tetragonal HfSiO4 (space group #141), under uniaxial strain of +0.5% in the [001] direction; hybrid DFT (HSE06); theoretical band gap: 7.2 eV; vs experiment: unstrained HfSiO4 (amorphous): band gap = 6.0 eV
orthorhombic Mo2WCo5Ni4 (space group #25), 4 GPa; vdW-DF-C09; density of states within about 0.4 eV of the Fermi level: 1.119 states/eV per atom
rhombohedral MnFeCoNi (space group #160), (0001) plane strained biaxially by +4.5%; optPBE-vdW; density of states within about 0.2 eV of the Fermi level: 1.432 states/eV per atom; mean Fermi velocity: 2.397 10⁵ m/s; spin polarisation near the Fermi level: -15.51 %; largest spin moment on one atom: 2.378 μB
cubic BeTe (space group #216), (111) plane strained biaxially by +1.6%; hybrid DFT (HSE06); lattice constant a: 5.679 Å; density: 4.956 g/cm³; mean distance to the nearest neighbour: 2.439 Å; shortest distance from Be to its first shell of neighbours: 2.439 Å; longest distance from Be to its first shell of neighbours: 2.466 Å; strain normal to the (111) plane: -0.596 %; vs experiment: unstrained BeTe (F-43m): density = 5.09 g/cm³; unstrained BeTe (sphalerite, F-43m): a = 5.626 Å (298 K)
monoclinic Na4MgSi2Se6 (space group #5); DFT-PBEsol (remark: doubtful); hole mass (harmonic mean over directions): 1.159 m_e
tetragonal Ti2CrMo (space group #123); DFT (r2SCAN); volume: 16 Å³/atom
C18H10Cl2O2S2 (space group P-1), at 4 GPa; DFT (LDA); theoretical smallest direct gap: 1.107 eV; vs experiment: C18H10Cl2O2S2 (P-1) at ambient pressure: optical gap = 2.08 eV (295 K, optical spectroscopy)
orthorhombic Sc2LiAgSe4 (space group #46); hybrid DFT (HSE06); formation energy: -1.5 eV/atom
monoclinic SrN6 (space group #11); DFT (r2SCAN); bulk modulus: 46 GPa; vs experiment: SrN6 (Fddd): bulk modulus = 26 GPa
Co4CuAl3 (space group R-3m); DFT (r2SCAN); volume: 11 Å³/atom
tetragonal Mg2GdAg (space group #139), 3 GPa; vdW-DF2; net magnetic moment: 0.0 μB/atom
rhombohedral Co3Ni2AgIn2 (space group #160); BEEF-vdW; net magnetic moment: 0.6 μB/atom
Sr2SnO4 (space group P42/ncm), +3.6% biaxial strain in the (001) plane, other dimensions held; DFT (r2SCAN); theoretical band gap: 3.0 eV; vs experiment: unstrained Sr2SnO4 (Cmce): optical gap = 4.6 eV (roughly, at an unstated temperature, by optical absorption)
CaInI3 (space group Cmcm); r2SCAN+rVV10; theoretical band gap: 3.1 eV
tetragonal TiNbCu4Al2 (space group #123); WC; density of states within about 0.4 eV of the Fermi level: 0.606 states/eV per atom; spin polarisation near the Fermi level: 1.34 %; largest spin moment on one atom: 0.489 μB
ZrGe (space group Pnma); DFT-PBEsol; density of states within about 0.2 eV of the Fermi level: 0.238 states/eV per atom
monoclinic Mg2SiO4 (space group #12); TPSS; onset of strong absorption (10 per μm): 5.781 eV; reflectance at 589 nm: 8.438 %; refractive index at 589 nm: 1.819; extinction coefficient at 589 nm: 0.000; refractive index at 193 nm: 2.066; extinction coefficient at 193 nm: 0.209; vs experiment: Mg2SiO4 (forsterite): refractive index = 1.67 (at 589 nm, single value for birefringent crystal)
monoclinic ordered Ta0.3Nb0.7 (space group #12); HISS; theoretical band gap: 0.0 eV
tetragonal Nb8Ga (space group #139); r2SCAN+SOC; volume: 18 Å³/atom
cubic Ti3Si (space group #223); MS-B86bl; density of states within about 0.2 eV of the Fermi level: 1.449 states/eV per atom
monoclinic ordered Sn0.5Ge0.5Se0.5Te0.5 (space group #6); DFT (LDA); theoretical smallest direct gap: 0.582 eV
monoclinic CaV3O8 (space group #12); DFT (r2SCAN); volume: 13 Å³/atom
Al2W2O7 (space group C2/m), at 2.5 GPa; HSE03 (remark: doubtful: the cell's symmetry or starting geometry may have kept it from a lower structure); volume: 11 Å³/atom
tetragonal Ba2TiPbO6 (space group #123); optPBE-vdW; volume: 15 Å³/atom